DFT results

Crystal & Symmetry & Functional & Calculated E$_{gap}$ [eV] & expt. \\
\hline
orthorhombic MgSiN2 & Pna21 & PBE0@PBE & 6.2 & band gap 5.6 eV (wurtzite-type superstructure, orthorhombic, powder, X-ray absorption and emission spectroscopy) \\
Ge$_{3}$Sn$_{3}$N$_{8}$ & Pm & HSE06@PBE & 1.7 & - \\
SnGeSi$_{4}$O$_{12}$ & C2 & PBEsol & 3.8 & - \\
marcasite-type sodium hyperoxide & - & r2SCAN & 0.0 & - \\